Simulation summary

WC-type TaC [#187] by MACE-MPA-0 (machine-learned potential) → elastic stiffness constant C44 39.75 GPa, VRH Poisson's ratio 0.366, polycrystalline longitudinal sound velocity 5.513 km s⁻¹, isotropic aggregate V_S 2.536 km s⁻¹, Debye temperature from elastic wave velocities 375.7 K [observed: TaC (Fm-3m): Poisson's ratio = 0.24 (experiment of Brown et al. 1966); TaC (NaCl type, Fm-3m): Debye temperature = 616 K (calorimetric)]
C4Cl4S3 [#2], under 2 GPa pressure by EV93 → computed electronic band gap 1.96 eV
LiUFe4As4 [#65] by GGA-PBEsol (remark: doubtful) → mean density of states in a window of roughly ±0.2 eV centred on E_F 0.984 states/eV per atom, largest local spin magnetic moment μ_spin 1.729 μ_B
Ag3Mn3VSe8 [#166] by PET-OMat-S (machine-learned potential) → G_VRH 10.78 GPa, E_Hill 30.33 GPa, elastic stiffness constant C11 82.35 GPa, elastic stiffness constant C12 34.96 GPa, elastic stiffness constant C13 43.96 GPa, elastic stiffness constant C33 75.29 GPa
CoIn4 [#229] by RPA@PBEsol (remark: doubtful: it includes the strain energy of another functional's geometry) → formation energy 0.04 eV atom⁻¹
LuAlB2O6 [#148], (0001) in-plane biaxial strain of +2.4%, no out-of-plane cell relaxation by HSE → absorption edge at α = 10 μm⁻¹ 7.970 eV, reflectance at 589 nm 6.949 %, n at 589 nm 1.716, k (589 nm) 0.000, n at 193 nm 1.907, k (193 nm) 0.000
ordered Y2Si2.5Ge0.5 [#12], +0.5% [001] uniaxial strain by MACE-MPA-0 (machine-learned potential) → volume per atom 20.5 Å^3/atom
CoPt2Cu2Al [Fmm2], at 6 GPa by EV93 → magnetization M 0.23 μ_B/atom
Au6InAl [P4/mmm], on the lattice of Pt6InAl by r²SCAN → average nearest-neighbor distance 2.755 Å, Au-site bond length averaged over the 12 nearest neighbours 2.796 Å
MgMoMn2B4 [#47] by SevenNet-l3i5 (machine-learned potential) → K_0 184 GPa
CaMn2O8 [#164] by PET-OMat-S+D3(BJ) (machine-learned potential) → lowest ω_opt(Γ) (< 0 if imaginary) 32.33 cm⁻¹
CaAgBi [#187] by PET-OMat-S (machine-learned potential) → K_0 38 GPa
FeSn4 [#124] by MACE-MPA-0 (machine-learned potential) → elastic stiffness constant C44 18.24 GPa, VRH Poisson's ratio 0.360, polycrystalline longitudinal sound velocity 2.754 km s⁻¹, isotropic aggregate V_S 1.290 km s⁻¹, Debye temperature from elastic wave velocities 151.0 K
ordered In0.4Al0.6As0.6Sb0.4 [#44], +1.5% (001) biaxial strain by HSE → longest In–neighbour distance in the first coordination sphere 2.775 Å, strain along the (001) plane normal -1.524 %
VNiSi [P63/mmc] by GGA-PBEsol → isotropic aggregate V_S 3.846 km s⁻¹, Debye temperature from elastic wave velocities 563.8 K
K2MnCl4Br2 [I4/mmm], +2.4% uniaxial strain along [001], other dimensions held by HSE → magnetization M 0.33 μ_B/atom